DFT results

- Er5Mg3 (space group Im-3m, cubic), no spin: DFT-PBE volume 27.7 Å³/atom
- SiAs2 (space group P-42m, tetragonal): r2SCAN+rVV10 volume 21.9 Å³/atom; vs experiment: SiAs2 (Pa-3): volume = 18.21 Å³/atom (diffraction)
- Rb2Eu2OTe2 (space group I4/mmm, tetragonal): r2SCAN+rVV10 energy of formation -1.93 eV/atom
- NaScSe2 (space group Cmmm, orthorhombic): DD-r2SCANH with spin-orbit coupling excess of the least direct gap over the band gap by DD-r2SCANH 0.31 eV
- HfZrAl4 (space group P-3m1, trigonal): DFT-r2SCAN net moment 0.00 μB/atom
- PbSiO3 (space group P21/c): DFT-r2SCAN energy of formation -2.34 eV/atom; vs experiment: PbSiO3 (phase not stated): formation enthalpy = -1145.7 kJ/mol (298 K)
- KScF4 (space group P2/c, monoclinic): DFT-r2SCAN energy of formation -3.87 eV/atom
- Bi2SiO5 (space group P-1, triclinic): DFT-r2SCAN volume 14.5 Å³/atom